With PBE, we obtain for GaAlPSb [P3m1] a formation energy of -0.28 eV/atom.

With LDA, we obtain for CoNi₂Al₃ [#123] (biaxially strained by +2% in the (001) plane) a volume of 11.4 Å³/atom.

With PBE+D3, we obtain for InGaAl2O6 [R3] a calculated smallest direct gap of 3.147 eV.

With r2SCAN+rVV10, we obtain for Sn₂S₂SeTe [#156] a density of states within about 0.2 eV of the Fermi level of 0.208 states/eV per atom.

With PBE, we obtain for yttrium tantalate [#115] a volume of 11.6 Å³/atom. As measured, YTaO4 (P2/c) has a volume of 12.25 Å³/atom (diffraction).

With r²SCAN, we obtain for Mn₃HgOF₆ [#186] a largest spin moment on one atom of 4.610 μB.

Calculations on Fe₅Pt₂ [#12] (same cell size and shape as Fe₅Ni₂) with PBEsol (remark: doubtful) yield a density of states within about 0.2 eV of the Fermi level of 1.334 states/eV per atom, a spin polarisation near the Fermi level of -3.54 % and a largest spin moment on one atom of 2.065 μB.

Calculations on Ti₂IrCu [#11] with rev-vdW-DF2 yield a density of states within about 0.2 eV of the Fermi level of 0.893 states/eV per atom.